HSE predicts that CrTiSi3C5 in P3m1 (-1% biaxial strain in the (0001) plane) has a max. atomic spin moment m_s of 2.092 μB, an E_strained − E_unstrained of 3.358 meV atom⁻¹ and an average in-plane stress (σ_xx + σ_yy)/2 (tensile > 0) of -4.925 GPa.
vdW-DF-C09 predicts that triclinic VNbMnO6 in P1, no. 1 (in the CuNbVO6 lattice) has a max. atomic spin moment m_s of 4.083 μB.
HSE gives CaMnCr4Se8 in F-43m (-0.5% uniaxial strain along [111]) a max. atomic spin moment m_s of 4.554 μB, an E_strained − E_unstrained of 0.128 meV atom⁻¹ and a σ_uniaxial (tensile > 0) of -0.354 GPa.
Experiment gives NiMnLa2O6 (double perovskite) an ordered moment of 3 μB (ceramic, for Mn, neutron diffraction). WC gives rhombohedral double perovskite NiMnLa2O6 a max. atomic spin moment m_s of 2.688 μB.
HSE06+D3(BJ) gives monoclinic VSeCl in P21/m, no. 11 (remark: doubtful: the cell isn't fully relaxed) a max. atomic spin moment m_s of 1.987 μB.
PBEsol+SOC predicts that CdI2-type VI2 in P-3m1 has a max. atomic spin moment m_s of 2.640 μB and a highest atom-resolved orbital moment m_L in absolute value of 0.024 μB.
HSE gives rhombohedral VMgCl6 in R-3, no. 148 a max. atomic spin moment m_s of 1.066 μB.
HSE predicts that orthorhombic VNa2I3F in Immm, no. 71 has a max. atomic spin moment m_s of 2.386 μB.
r²SCAN predicts that rhombohedral RhNiF6 in R-3, no. 148 ((0001) plane strained biaxially by -1.2%) has a max. atomic spin moment m_s of 1.807 μB, an E_strained − E_unstrained of 0.642 meV atom⁻¹ and an average in-plane stress (σ_xx + σ_yy)/2 (tensile > 0) of -0.736 GPa.
As measured, Fe2Sr3O5 (Immm) has an ordered moment of 2.76 μB (for Fe, at 1.4 K, by neutron diffraction, on a powder). HSE predicts that orthorhombic Fe2Sr3O5 in Immm, no. 71 (under 6 GPa) has a max. atomic spin moment m_s of 3.533 μB.
RS-DDH predicts that rhombohedral Y2NiGeO6 in R-3, no. 148 has a max. atomic spin moment m_s of 1.724 μB.
HSE gives monoclinic NiCuO2 in C2/m, no. 12 (remark: doubtful) a max. atomic spin moment m_s of 1.636 μB.